Computed values

Formula	Symmetry	Functional	Result	measured
rubidium scandium hafnium telluride Rb3Sc2HfTe6	C2/m	r²SCAN+rVV10	nearest neighbours (Hf–Te) 2.92 Å; nearest neighbours (Sc–Te) 2.96 Å; nearest neighbours (Rb–Te) 3.56 Å	-
Cu3As4O6F6	Cm	r2SCAN	distance to the next valence band of its spin 0.28 eV	-
lithium barium technetium nitride Li3BaTcN3	R-3	HSE06	calculated least direct gap 1.43 eV; calculated band gap with spin-orbit coupling 1.33 eV	-
Sc4Ru3Ag intermetallic	R-3m	r2SCAN	field gradient Vzz (Ag) -0.62 ×10²¹ V/m²; field gradient's asymmetry (Ag) 0.00	-
La2TaIr3 intermetallic	R-3m	r2SCAN	interband ε2 (3 eV) 16; interband ε2 (5 eV) 12	-
K2NaIrF6	I4/m	HSE06	calculated least direct gap 4.62 eV; calculated band gap with spin-orbit coupling 4.32 eV; calculated least direct gap with spin-orbit coupling 4.32 eV	-
rubidium calcium indium chloride RbCaInCl6	P-31c	r²SCAN+rVV10	volume 31.5 Å³ per atom	-
AuGeRbSe3	C2/m	r²SCAN + SOC	valence spin splitting 0.00 meV; valence spin splitting coefficient α 0.00 eV Å; conduction spin splitting 0.00 meV; conduction spin splitting coefficient α 0.00 eV Å	-
AgCuPSe4	I-4	r²SCAN+rVV10	energy of formation -0.11 eV per atom	-
Cl4I2K2Np	I4/mmm	r²SCAN+U	calculated least direct gap 2.28 eV; calculated band gap with spin-orbit coupling 2.02 eV	-
aluminum hafnium sulfide AlHf4S8	F-43m	r2SCAN	energy of formation -1.64 eV per atom	-
zirconium iridium carbide Zr6IrC4	Cmcm	r2SCAN	volume 15.1 Å³ per atom	-
lanthanum gold antimonide LaAuSb2	I4/mmm	r²SCAN+rVV10	volume 26.1 Å³ per atom	LaAuSb2 (P4/nmm): volume 25.66 Å³/atom (diffraction)
Ba6Sr3Pt	Cmcm	r2SCAN	states at the Fermi level 0.81 per eV per atom	-
Ag5ScF8	C2	HSE06	calculated least direct gap 2.85 eV; calculated band gap with spin-orbit coupling 2.72 eV	-
HfRu4Ga3 intermetallic	Pmmm	r2SCAN	mean Bader basin volume (Hf) 11.6 Å³; mean Bader basin volume (Ru) 17.1 Å³; mean Bader basin volume (Ga) 11.6 Å³	-
Ba4GeBi4	P42/nmc	r²SCAN+rVV10	band centre from the Fermi level (filled shells, Bi 6s) -10.22 eV; electrons per atom (filled shells, Bi 6p) 4.4; band centre from the Fermi level (filled shells, Bi 6p) -1.45 eV	-
TaNbFe4 intermetallic	F-43m	r2SCAN	interband ε2 (0.5 eV) 57; interband ε2 (0.75 eV) 52; interband ε2 (1 eV) 37; interband ε2 (1.25 eV) 37; interband ε2 (1.5 eV) 31; interband ε2 (2 eV) 32	-
yttrium zirconium germanide YZrGe4	Amm2	r2SCAN	permittivity at 633 nm (ε1) 0.76; permittivity at 633 nm (ε2) 20	-
AsCs4H	C2/c	r²SCAN+rVV10	calculated least direct gap 1.02 eV	-
NaCaAlF6·H2O	P21/c	r²SCAN shifted to the HSE06 gap	refractive index at long wavelengths 1.42; electronic permittivity 2.01; refractive index at 589 nm 1.42; birefringence at long wavelengths 0.013; birefringence at 589 nm 0.013; Abbe number 120	refractive index 1.414 (thomsenolite, single crystal, at 589 nm, monoclinic), size of the birefringence 0.008 (thomsenolite, single crystal, at 589 nm)
copper scandium telluride Cu3ScTe4	P-43m	r²SCAN+rVV10	states at Fermi level with spin-orbit coupling 0.74 per eV per atom	-
RhPd3Sn2 intermetallic	Pmc21	r2SCAN	mean interband ε2 from 800 to 2500 nm 47	-
rubidium chromium fluoride Rb3CrF6	Fm-3m	r²SCAN+U	magnetisation 0.19 T	-